DFT results

A15 vanadium-gallium / BLYP (remark: doubtful) / net spin moment 0.1 μB/atom
NbWO$_{4}$ in #65 / LDA / DOS within ~0.4 eV of E$_{F}$ 0.431 states/eV per atom
Cu2ZnSnSTe3 in P1 / PBEsol / DOS within ~0.4 eV of E$_{F}$ 0.126 states/eV per atom
BaSrHfPbO$_{6}$ in #47 / PBEsol / volume per atom 15 Å³/atom
HfZrTi$_{2}$N$_{4}$O$_{2}$ in #1 / HSE06 (remark: doubtful: it includes the strain energy of another functional's geometry) / mixing energy relative to ZrTiN$_{2}$O and HfTiN$_{2}$O in the Cc structure 0.365 meV/atom
Co$_{6}$MoSi$_{6}$ in #191, (10$\bar{1}$1) face, thickness t = 7.3 Å / PBE / mean distance to the closest neighbouring atom 2.322 Å / slab thickness between the outermost nuclei 5.925 Å / minimum interatomic distance 2.243 Å
ordered Mg$_{0.5}$Zn$_{0.5}$O in #123, (110) face, thickness t = 6.4 Å / MACE-MPA-0+D3(BJ) (machine-learned potential) / surface energy σ 1.1 J/m²
MnP-type nickel monogermanide, (100) face, thickness t = 10.6 Å / RPBE / surface energy σ 1.6 J/m²
orthorhombic germanium(II) sulfide in #62, 2D slab, layer count 1 / r²SCAN / electron affinity χ 3.2 eV; vs measured: GeS (Pnma): electron affinity 4.11 eV (photoemission ionisation energy minus band gap)
ordered GaSe$_{0.75}$S$_{0.25}$ in #8, 2D slab, 2 ML / HSE06@PBE (remark: doubtful) / IP 5.9 eV
Ga2SeS in P-3m1, sheet, 3 layers / PBE+D3(BJ) (remark: doubtful) / IP 5.7 eV
Sr3Ca3Au2ZnHg in Amm2 / PET-OMAD-S (machine-learned potential) / E$_{f}$ -0.5 eV/atom